First-principles data

Formula & Symmetry & Case & Method & Remark & Result & measured \\
\hline
MoP & F$\bar{4}$3m & - & GGA-PBE & - & average volume per atom 19.9 Å³/atom & MoP (P-6m2): volume 14.35 Å³/atom (diffraction) \\
Dy$_{3}$CoHg$_{2}$ & Fd$\bar{3}$m & - & GGA-PBE & - & average volume per atom 23.5 Å³/atom & - \\
VRuSi & F-43m & - & GGA-PBE & - & density 6.388 g/cm³; average nearest-neighbour interatomic distance 2.477 Å; cell parameter a 5.721 Å; average of the 8 shortest interatomic distances from the Ru site 2.477 Å & - \\
ordered W$_{0.375}$Mo$_{0.625}$N & P$\bar{3}$m1 & under 6 GPa & PW91 & - & N(E) within ~0.4 eV of E$_{F}$ 0.384 states/eV per atom & - \\
ordered Hf$_{0.25}$Zr$_{0.75}$O$_{2}$ & P$\bar{4}$m2 & ε$_{biax}$ = +1.5% in the (100) plane & PBE0@PBE & - & calculated bandgap energy 6.83 eV & - \\
PbSiO$_{3}$ & Pm$\bar{3}$m & - & r²SCAN & - & ν$_{VRH}$ 0.256; longitudinal wave speed c$_{L}$ in a polycrystal 6.635 km s⁻¹; v$_{t}$ (polycrystal) 3.799 km s⁻¹; Debye temperature (elastic) 578.8 K & - \\
RuNiCo$_{2}$ & P4/mmm & - & PET-OMat-S (machine-learned potential) & - & lowest optical-branch frequency at the BZ center (negative for an imaginary mode) 154.4 cm^-1 & - \\
ordered Sn$_{0.375}$Si$_{0.125}$Ge$_{0.5}$ & P3m1 & -3.6% (11$\bar{2}$0) biaxial strain, out-of-plane dimension fixed & PBE0 & doubtful: the step to a band edge, which was taken from another method's bands, may not hold here & calculated bandgap energy 0.69 eV & - \\